{"compound": "trigonal Cu₂InGaO₄", "space_group": "P-3m1", "method": "PBE+D3", "volume [Å³/atom]": 12.7}
{"compound": "tetragonal Sr₂HfTiO₆", "space_group": "I4/m", "method": "PBEsol", "volume [Å³/atom]": 12.6}
{"compound": "dhcp Co", "space_group": "P6₃/mmc", "method": "PBEsol", "volume [Å³/atom]": 10.3, "experimental value": "Co (Fm-3m): volume = 11.13 Å³/atom (291 K, diffraction)"}
{"compound": "orthorhombic Sc₃CoC₄", "space_group": "Immm", "method": "r²SCAN", "volume [Å³/atom]": 11.1, "experimental value": "volume = 11.11 Å³/atom (293 K, diffraction)"}
{"compound": "orthorhombic Li₂La₂In₁₁Ga", "space_group": "Fmm2", "method": "r²SCAN", "volume [Å³/atom]": 24.5}
{"compound": "orthorhombic NbTiO₄", "space_group": "Cmmm", "method": "PBEsol", "volume [Å³/atom]": 11.0}
{"compound": "B1 HfN", "method": "PBE", "volume [Å³/atom]": 11.8, "experimental value": "volume = 11.53 Å³/atom (diffraction)"}
{"compound": "monoclinic In₃GaScAlN₆", "space_group": "Cm", "method": "MACE-MPA-0 (machine-learned potential)", "volume [Å³/atom]": 14.1}
{"compound": "rhombohedral Rb₂Sn₂O₃", "space_group": "R-3m", "method": "PBEsol", "volume [Å³/atom]": 22.9, "experimental value": "volume = 23.07 Å³/atom (diffraction)"}
{"compound": "monoclinic In₃GaS₄", "space_group": "Pm", "method": "PBEsol", "volume [Å³/atom]": 22.2}
{"compound": "trigonal In₆As₃SbP₂", "space_group": "P31m", "method": "r²SCAN", "volume [Å³/atom]": 28.5}
{"compound": "rhombohedral Hf₂ZrS₆", "space_group": "R-3", "method": "PBE+D3(BJ)", "volume [Å³/atom]": 21.7}
{"compound": "tetragonal TaMoGe₂Si₂", "space_group": "I4₁md", "method": "PBE", "volume [Å³/atom]": 15.0}
{"compound": "orthorhombic In₃P₂As", "space_group": "Imm2", "method": "RPBE", "volume [Å³/atom]": 28.7}
{"compound": "monoclinic Ti₂SiO₆", "space_group": "C2", "method": "rigid-ion Morse (force field)", "volume [Å³/atom]": 16.6}
{"compound": "rhombohedral RuRh", "space_group": "R-3m", "method": "PBEsol", "volume [Å³/atom]": 13.4}